Computed values

When MnFePd3Ni3 (space group Pmmm) (+2.4% uniaxial strain along [010], other dimensions held) is calculated with LDA, the net spin moment is 1.20 μ_B/atom. We ran rigid-ion Morse (force field) on BaSrZr2O6 (space group Cmmm) and found that its V/N is 14.6 Å³/atom. We ran rev-vdW-DF2 on YScAl4N6 (space group Cm) (remark: doubtful: it includes the strain energy of another functional's geometry) and found that its formation energy from the elements is -1.64 eV per atom. We ran MACE-MPA-0 (machine-learned potential) on MgCdAlGa3O8 (space group R3m) (remark: without LO-TO splitting) and found that its maximum zone-center phonon frequency (no LO-TO splitting) is 720 cm^-1. Experimentally, Au (Fm-3m) has a shear modulus of 27 GPa, a Young's modulus of 77 GPa (298 K, commercial purity), a C11 of 186 GPa (single crystal, 298 K, adiabatic) and a C12 of 161 GPa (single crystal, 298 K). We ran r²SCAN on fcc Au and found that its DOS near EF (about ±0.2 eV) is 0.271 states/eV per atom, its average vF is 14.23 10⁵ m/s, its polycrystalline shear modulus in the Voigt-Reuss-Hill approximation is 18.46 GPa, its VRH Young's modulus is 53.25 GPa, its elastic stiffness constant C11 is 169.4 GPa and its elastic stiffness constant C12 is 147.5 GPa. We ran PBEsol on calcite-type ZnCO3 (under biaxial strain of +1.5% in the (0001) plane) and found that its calculated band gap is 3.62 eV. We ran BLYP on Sr2GeVO6 (space group P-3m1) and found that its calculated band gap is 0.00 eV. When CuInTe2 (space group R-3m) is calculated with WC, the DOS near EF (about ±0.2 eV) is 0.613 states/eV per atom and the average vF is 6.332 10⁵ m/s.